[DFT (PBEsol)] Cu4ClI3 (space group Cm), +5.4% shear strain between [001] and [010]: average electron effective mass = 0.18 m0
[r2SCAN meta-GGA] GeSSe, freestanding sheet, on the lattice of TiSSe (remark: doubtful): work function φ = 5.56 eV
[MACE-MPA-0 (machine-learned potential)] Fe5Co2Pd3 (space group P4/mmm): heat of formation = -0.01 eV atom⁻¹
[DFT-LDA] Hg2Cd4SSe5 (space group P3m1), +1% uniaxial strain along [0001], other dimensions held: strain energy Es = 0.670 meV atom⁻¹, uniaxial stress σ (positive in tension) = 0.939 GPa
[DFT (PBE)] cubic ZrO2 (space group Fm-3m): cell parameter a = 5.118 Å, mass density = 6.104 g/cm3, mean nearest-neighbour distance = 2.216 Å, minimum distance from O to its nearest neighbors = 2.216 Å, longest O bond length in the first coordination shell = 2.216 Å; vs measured: a = 5.11 Å (cubic), density = 5.89 g/cm³ (cubic, single crystal)
[rigid-ion Morse (force field)] GeSiO4 (space group Cmmm), -1% uniaxial strain along [001] (remark: without LO-TO splitting): highest optical phonon frequency at Γ = 1007 cm^-1
[HSE06+D4] Bi2Te3, sheet, +1.5% biaxial strain in its plane: theoretical Eg = 1.28 eV
[AM05] copper indium gallium selenide Cu2InGaSe4 (space group I-42m), +2.25% uniaxial strain along [001], other dimensions held: strain energy Es = 2.853 meV atom⁻¹, uniaxial stress σ (positive in tension) = 1.708 GPa
[DFT (PBEsol)] rubidium potassium selenide RbK3Se2 (space group P6/mmm): heat of formation = -0.82 eV atom⁻¹
[HSE06@PBE] gallium aluminum arsenide GaAl2As3 (space group I-4m2): theoretical Eg = 2.02 eV
[DFT (PBE)] Sb (space group Pm-3m), at 8 GPa (remark: doubtful): near-Fermi-level density of states (DOS, window half-width ≈ 0.2 eV) = 0.436 states/eV per atom
[WC] YCo5 (space group P6/mmm) (remark: doubtful: it includes the strain energy of another functional's geometry): heat of formation = -0.10 eV atom⁻¹
[rVV10] ReSnS2Se2 (space group Cm): near-Fermi-level density of states (DOS, window half-width ≈ 0.2 eV) = 0.485 states/eV per atom, degree of spin polarisation around EF = 30.10 %
[DFT (PBEsol)] B2 AlSc (space group Pm-3m), -2.4% biaxial strain in the (001) plane: near-Fermi-level density of states (DOS, window half-width ≈ 0.2 eV) = 0.415 states/eV per atom, average Fermi velocity = 4.324 10⁵ m/s, strain energy Es = 4.050 meV atom⁻¹, mean in-plane stress (negative in compression) = -1.141 GPa
[PBE+D3(BJ)] demicheleite-(Br) (bismuth thiobromide), +0.75% uniaxial strain along [010]: V/N = 26.9 A^3/atom; vs measured: unstrained BiSBr (Pnma): volume = 26.00 Å³/atom (diffraction)
[SCAN] Ge2C (space group P3m1), at 2 GPa: near-Fermi-level density of states (DOS, window half-width ≈ 0.4 eV) = 0.143 states/eV per atom
[DFT (PBEsol)] Nb-Ag-Cu compound Nb2AgCu3 (space group P3m1): heat of formation = 0.21 eV atom⁻¹
[DFT (PBEsol)] platinum zinc silicide PtZnSi (space group F-43m): lowest ω_opt(Γ) (< 0 if imaginary) = 192.7 cm^-1
[rVV10] Hf2SSeTe2 (space group P3m1) (remark: doubtful): near-Fermi-level density of states (DOS, window half-width ≈ 0.2 eV) = 0.353 states/eV per atom
[r2SCAN meta-GGA] V2WC3 (space group P-62c): V/N = 9.7 A^3/atom
[DFT (PBEsol)] Al4PAs3 (space group Pmm2), +2% biaxial strain in the (001) plane: longest As bond length in the first coordination shell = 2.483 Å, lattice strain perpendicular to the (001) planes = -2.095 %
[DFT (PBEsol)] wurtzite gallium(III) antimonide: cell parameter a = 4.306 Å, unit cell dimension c = 7.098 Å, mass density = 5.579 g/cm3, mean nearest-neighbour distance = 2.642 Å, minimum distance from Sb to its nearest neighbors = 2.642 Å, longest Sb bond length in the first coordination shell = 2.654 Å; vs measured: GaSb (F-43m): density = 5.6137 g/cm³ (single crystal, 298 K)
[DFT (PBE)] BeSnCTe (space group I212121) (remark: doubtful: it includes the strain energy of another functional's geometry): heat of formation = 0.48 eV atom⁻¹
[MACE-MPA-0 (machine-learned potential)] alumotantite (aluminum orthotantalate), +1.6% biaxial strain in the (010) plane: strain energy Es = 6.442 meV atom⁻¹, mean in-plane stress (negative in compression) = 6.142 GPa